Task: estimate the rev-vdW-DF2 result for GePbCSn (R3m).
Answer: density of electronic states g(E) within roughly 0.4 eV on either side of the Fermi level 0.232 states/eV per atom

Task: estimate the PBEsol result for neutral interstitial Al (Al_i) in BaFeNiAl9 (P-6m2) (24-atom supercell).
Answer: density of electronic states g(E) within roughly 0.4 eV on either side of the Fermi level 0.288 states/eV per atom

Q: What does PBEsol give for B at the Si position (BSi) (site 1 of 2) in HfSnSi2O8 (I-4m2) (sublattice concentration 1/6)?
A: The substitutional energy is 3.80 eV.

Q: What does LAK give for the (010) facet of Ga2AlAs2Sb (Imm2) (d_slab = 8.3 Å)?
A: The electron affinity (EA) is 3.87 eV.

Q: What does PBEsol give for Cu at the Zn position (CuZn) in NaZnAs (P4/nmm) (sublattice concentration 1/8)?
A: The lattice constant a is 4.080 Å, the c-axis lattice parameter is 7.082 Å, the doped-site bond distance d_avg, averaged over the 4 nearest neighbours is 2.538 Å and the per-atom volume change ΔV/V_0 is -1.462 %.

Task: estimate the HSE06 result for P substituting for O (site 1 of 2) in SnSiO4 (C2221) (1 in 16).
Answer: theoretical largest energy gap near the Fermi level 2.723 eV, theoretical highest occupied to lowest unoccupied eigenvalue gap 2.723 eV, cell spin magnetic moment 1 μB and largest single-site spin moment (m_max) 0.390 μB

Q: What does LDA give for HfGe2Si3N8 (Cm) (remark: doubtful)?
A: The hole conductivity effective mass (directional harmonic mean) is 0.744 m_e.

Q: What does LDA give for the (0001) facet of alpha-titanium (P6_3/mmc) (d_slab = 15.8 Å)?
A: The WF is 4.66 eV.
When it is measured, the work function is 4.6 eV ((0001) face).